- Be$_3$Zn$_3$TeSe$_5$ (No. 8): DFT-PBEsol (remark: doubtful: it relaxed to a cell whose proportions differ from the given one's by over 8%) mean clamped-ion dielectric constant 7.026, direction-averaged n(0) 2.651
- Mg$_2$Zn$_3$Al (No. 166): DFT-HSE06 calculated band-gap energy 0.0 eV
- AgNi$_2$Ga (No. 123): HISS mean atomic volume 13 Å^3/atom
- IrRh$_2$Zn (No. 139): DFT-PBEsol bulk resistivity × MFP, directional mean 9.929 10⁻¹⁶ Ω m², basal-plane ρλ 9.270 10⁻¹⁶ Ω m², ρλ figure of merit for c-axis transport 11.58 10⁻¹⁶ Ω m², polycrystalline Poisson's ratio ν (Hill average) 0.307, longitudinal sound velocity v$_l$ (polycrystalline) 5.462 km/s, aggregate shear-wave velocity V$_S$ 2.883 km/s
- LiSr$_2$NS (No. 123): TPSS (remark: doubtful: the gap is so narrow that the bands may be inverted) m$_h$* (harmonic average over directions) 0.757 m₀
- GaAlNP (No. 26): PET-OMAD-S (machine-learned potential) isotropic shear modulus μ (Hill approximation) 63.42 GPa, isotropic Young's modulus in the Voigt–Reuss–Hill (VRH) scheme 160.9 GPa, polycrystalline Poisson's ratio ν (Hill average) 0.269, H$_V$ (empirical estimate) 9.576 GPa, longitudinal sound velocity v$_l$ (polycrystalline) 7.158 km/s, aggregate shear-wave velocity V$_S$ 4.025 km/s
- Ni2Al (Cmc21), at 2.5 GPa: EAM (force field) (remark: without LO-TO splitting) highest optical phonon frequency at Γ 394 cm⁻¹
- CuAl$_3$ (No. 223): SOGGA11 calculated band-gap energy 0.0 eV
- MnPd2Pb (Fm-3m): AM05 magnetic moment 1.0 Bohr magnetons per atom
- ordered In$_{0.25}$Ga$_{0.5}$Al$_{0.25}$ (No. 166): r2SCAN+SOC near-Fermi-level density of states (DOS, window half-width ≈ 0.2 eV) 0.402 states/eV per atom, Fermi velocity averaged over the Fermi surface 12.10 10⁵ m/s
- AgInS$_2$ (No. 115): DFT-r2SCAN mean atomic volume 25 Å^3/atom [expt.: AgInS2 (R-3m): volume 19.76 Å³/atom (diffraction)]
- MgHg4STe4 (I-4m2), at 4.5 GPa: PET-OMat-S (machine-learned potential) mean atomic volume 31 Å^3/atom
- SrGa$_4$Se$_7$ (No. 15): DFT-PBEsol softest optical mode frequency at q = 0 (negative if unstable) 13.35 cm⁻¹
- Na$_3$Cu$_2$AuC$_6$ (No. 12): SOGGA11 Debye temperature (elastic) 263.1 K
- W$_2$VSi$_2$Ge (No. 65): PET-MAD-S 1.6 (machine-learned potential) (remark: without LO-TO splitting) highest optical phonon frequency at Γ 414 cm⁻¹
- NaAgO$_2$ (No. 15): evGW0@r2SCAN calculated band-gap energy 3.5 eV